DFT results

When ordered Sn₀.₇₅Ge₀.₂₅O₂ (space group P4̄m2) (under an applied pressure of 2.5 GPa) is calculated with r2SCAN, the volume is 12.6 Å³/atom.
When Mg₃Y₃PtSi₂ (space group P6̄2m) is calculated with PBEsol, the volume is 20.8 Å³/atom.
When V2Al3 (space group C2/m) (+1% uniaxial strain along [001]) is calculated with r2SCAN, the volume is 14.4 Å³/atom.
We ran r2SCAN on ordered WSi₀.₇₅Ge₁.₂₅ (space group Imm2) (under an applied pressure of 15 GPa) and found that its volume is 13.5 Å³/atom.
We ran HSE06+D3(BJ) on Mg₂Ta₂IBr₇ (space group Cm) and found that its volume is 25.2 Å³/atom.
We ran HSE12s+SOC on RbTlO (space group R3m) and found that its volume is 24.0 Å³/atom.
When Ge₈SiC (space group Imm2) (-2.4% equibiaxial strain in (001)) is calculated with GFN1-xTB (tight binding), the volume is 21.1 Å³/atom.
When PtAu₅ (space group Cmmm) (-2.4% equibiaxial strain in (100)) is calculated with HSE06, the volume is 17.0 Å³/atom.
We ran HSE06 on Ca₂AgCuP₂ (space group P6̄m2) and found that its volume is 19.9 Å³/atom.
When YCuSe₂ (space group C2/m) is calculated with PBEsol, the volume is 22.2 Å³/atom.
When NbGeAs (space group I4mm) is calculated with PET-OMat-S (machine-learned potential), the volume is 16.8 Å³/atom.
We ran HSE06 on FrGaS₂ (space group C2/c) and found that its volume is 33.4 Å³/atom.
When WSnS₂Se₂ (space group R3m) is calculated with SCAN+rVV10, the volume is 21.7 Å³/atom.
When Y2Ni3P4 (space group P-4m2) is calculated with PBEsol, the volume is 14.8 Å³/atom.
We ran PBEsol on ordered Sn₀.₀₆₂₅Ge₀.₇₅Si₀.₁₈₇₅ (space group P3m1) (-3% equibiaxial strain in (0001)) and found that its volume is 21.8 Å³/atom.
When TlSe-type thallium indium ditelluride is calculated with WC, the volume is 31.2 Å³/atom. As measured, it has a volume of 32.38 Å³/atom (diffraction).